Benchmark for NbGe2 (P6422)

Band gap
- calculated, OFR2: 0.00 eV
- calculated, PBEsol: 0.00 eV
- calculated, WC+SOC: 0.00 eV
- calculated, HSE12: 0.00 eV
- calculated, PBEsol+DMFT: 0.00 eV
- calculated, r2SCAN: 0.00 eV
- calculated, HSE06: 0.00 eV
- calculated, r²SCAN+SOC: 0.00 eV
- measured: 0 eV (CrSi2 type, metallic, no gap)

Density
- calculated, r2SCAN: 8.15 g/cm³
- measured: 8.295 g/cm³ (CrSi2 type, X-ray density)

Formation energy
- calculated, r2SCAN: -0.33 eV/atom
- calculated, PET-MAD-S 1.6 (machine-learned potential): -0.33 eV/atom
- calculated, PBEsol: -0.448 eV/atom
- measured: -87.1 kJ/mol, or -0.301 eV/atom (formation enthalpy, hexagonal, 298 K, derived from disproportionation temperature and thermodynamic data)

Lattice constant a
- calculated, r2SCAN: 4.98 Å
- measured: 4.977 Å (C40)
- measured: 4.967 Å (CrSi2 type)
- measured: 4.966 Å (hexagonal, X-ray diffraction)

Lattice constant c
- calculated, r2SCAN: 6.775 Å
- measured: 6.778 Å (CrSi2 type)
- measured: 6.787 Å (single crystal, single-crystal X-ray diffraction)